Computed values

With AM05, we obtain for Co2Sb [P4/nmm] a DOS within ~0.4 eV of EF of 1.367 states/eV per atom, a spin polarization near the Fermi level of -41.71 % and a maximum local spin moment of 0.904 Bohr magnetons.
Calculations on As substituting for Sn in hexagonal diamond Sn [P63/mmc] (25% As) with PBE (remark: doubtful) yield a DOS within ~0.4 eV of EF of 0.345 states/eV per atom.
Calculations on iridium-site palladium (Pd_Ir) in ThIr3B2 [P6/mmm] (substitution level 1/18) with r2SCAN yield a DOS within ~0.4 eV of EF of 0.353 states/eV per atom.
Calculations on platinum-site gallium (Ga_Pt) (site 2 of 4) in ordered PtNiGe0.75Si1.25 [Pm] (with 25% gallium) with PBEsol yield a DOS within ~0.4 eV of EF of 0.343 states/eV per atom.
Calculations on Au3Ag4In5 [Cm] with PBEsol yield a DOS within ~0.4 eV of EF of 0.280 states/eV per atom.
Calculations on FeNiAs4 [R-3m] with LDA yield a DOS within ~0.4 eV of EF of 0.584 states/eV per atom.
With PBEsol, we obtain for nitrogen-site oxygen (O_N) (site 3 of 3) in Hf4Nb2CN5 [P-3m1] (with 20% oxygen) a DOS within ~0.4 eV of EF of 0.288 states/eV per atom.
With r2SCAN+rVV10, we obtain for La2Co3 [Cmce] a DOS within ~0.4 eV of EF of 0.757 states/eV per atom, a spin polarization near the Fermi level of -10.85 % and a maximum local spin moment of 1.536 Bohr magnetons. Experiment gives La2Co3 (Cmce) an ordered moment of 0.35 μB (powder, for Co, neutron diffraction).
With r2SCAN, we obtain for Ag9Ga2Sn [P-3] a DOS within ~0.4 eV of EF of 0.297 states/eV per atom.
Calculations on Co substituting for Ni (10-fold site) in PtNi3Ge2Si2 [Amm2] (1 in 12) with r2SCAN yield a DOS within ~0.4 eV of EF of 0.239 states/eV per atom.
Calculations on Al substituting for Ge in Ni4GeSi3 [R3] (1 in 4) with r2SCAN yield a DOS within ~0.4 eV of EF of 0.336 states/eV per atom.
With PBE, we obtain for arsenic-site phosphorus (P_As) (site 1 of 2) in TiP-type ZrAs (with 25% phosphorus) a DOS within ~0.4 eV of EF of 0.328 states/eV per atom.